Sb2S3, Sn replacing Sb (3-fold site) in a sheet, 1 in every 12 substituted by AM05 → work function 5.51 eV
TiTaC2 (10-10) (space group R-3m), film thickness 3.6 Å by PBEsol → work function 3.73 eV
MnP-type VS (100), film thickness 11.7 Å by PBEsol → work function 4.87 eV
HfPtSi (010) (space group Pnma), film thickness 5.8 Å by PBE → work function 4.63 eV
IrCu (11-20) (space group R-3m), film thickness 8.0 Å by r2SCAN+rVV10 → work function 4.68 eV
SrAg2 (110) (space group Imma), film thickness 4.1 Å by PBE → work function 2.98 eV
WMoN (space group I-4m2), (100) surface, 6.3 Å film by PBE → work function 3.98 eV
ZrSnSe4 (space group C2/m), isolated sheet, 1L by LDA → work function 5.97 eV
KTl2Bi (space group Fm-3m), (110) surface, 8.6 Å film by PBE → work function 3.00 eV
ordered W0.25Mo0.75Se0.5Te1.5, neutral W antisite on the Te site (site 3 of 6) in a sheet, 24-atom host supercell by r²SCAN (remark: doubtful) → work function 4.90 eV
HfTaS2Te2 (space group P2/m), isolated sheet, 3L by LDA → work function 4.90 eV
ε-Ag3Sn (space group Pmmn), (100) surface, 4.9 Å film by r2SCAN+D3(BJ)+SOC → work function 4.37 eV
hexagonal YPdAl (space group P-62m), (10-10) surface, 6.2 Å film by PBE → work function 2.94 eV
PdNiSi2 (space group P21/m), (001) surface, 11.8 Å film by r²SCAN → work function 4.62 eV
TiNiSi2 (space group Pmn21), (100) surface, 3.8 Å film by PBE → work function 4.49 eV
Ta2WSi6 (001) (space group C222), film thickness 6.5 Å by r²SCAN → work function 4.03 eV
C (space group Fmmm), isolated sheet, 3L by HSE06 (remark: doubtful) → work function 4.34 eV; vs experiment: C (graphene, P63/mmc): work function = 4.34 eV (monolayer, film)
AuS (10-10) (space group P6_3mc), film thickness 9.9 Å by PBEsol → work function 5.65 eV
3R-NbS2 (space group R3m), isolated sheet, 3L by LDA → work function 6.37 eV
AuAl (010) (space group P2_1/m), film thickness 3.5 Å by PBEsol → work function 4.25 eV
Ce2NAs, (11-20) slab, thickness ≈ 8 Å, indices referred to the ordered cell, La substituted for the outermost Ce by r²SCAN (remark: doubtful) → work function 2.29 eV
NbWSi4, (010) slab, thickness ≈ 12 Å, indexed as {001} in the underlying tetragonal cell by PBEsol → work function 4.36 eV
MoReS2Se2 (space group Cm), isolated sheet, 1L by PBE+D3(BJ) (remark: doubtful) → work function 4.69 eV
tetragonal WSi2 (space group I4/mmm), (001) surface, 15.6 Å film by PBEsol → work function 4.52 eV; vs experiment: WSi2 (I4/mmm): work function = 4.7 eV (300 K)